Calculated properties

formula  symmetry  system  observed  theory  result
Ni5AuIn2  I4/mmm  -  -  DFT-PBEsol  average volume per atom 13.4 Å^3/atom
L10 NiPt  P4/mmm  -  Ni0.5Pt0.5 (alloy, Fm-3m): ordered moment 0.28 μB (for Ni, magnetic diffuse neutron scattering)  LDA (VWN)  electronic density of states near the Fermi level (within about 0.2 eV) 1.740 states/eV per atom; average Fermi velocity 2.890 10⁵ m/s; spin polarization near EF -33.74 %; maximum site-projected spin moment 0.617 μB
Cr3Ir  Pm-3n  at 15 GPa  -  DFT (LDA)  electronic density of states near the Fermi level (within about 0.2 eV) 1.346 states/eV per atom
Na3AuTe2  I4132  under uniaxial strain of +3.6% in the [111] direction, other dimensions fixed  -  DFT-PBEsol  E_strain 2.744 meV atom⁻¹; uniaxial stress (+ tensile, − compressive) 0.937 GPa
Ge3Sn8C  P3m1  -  -  hybrid DFT (HSE06)  theoretical band gap 0.00 eV
Fe3Ge2  R-3m  parallel spins  Fe1.5Ge (alloy, Ni2In type, P63/mmc): saturation moment per atom 0.84 μB  DFT (r2SCAN)  total magnetic moment per atom 1.34 μB per atom
Pd12In2AlGa  I4/mmm  -  -  DFT-PBEsol  average volume per atom 15.0 Å^3/atom
C18H12N2S2  P-1  -  -  HSE06+D3(BJ)  theoretical direct band gap 1.326 eV
LiBa4Bi3O12  Im-3m  +2% uniaxial deformation along [111]  -  DFT-PBEsol  theoretical direct band gap 0.401 eV
ReTe2  P-6m2  -  -  r2SCAN+rVV10  average volume per atom 27.5 Å^3/atom
Te2O2SeS  Pm  +2% equibiaxial strain in (001)  -  HSE06+BSE  median of the optical transition energies 4.081 eV
MnGaGe  P4/nmm  -1% equibiaxial strain in (001)  -  DFT-PBEsol  strain perpendicular to the (001) plane 0.554 %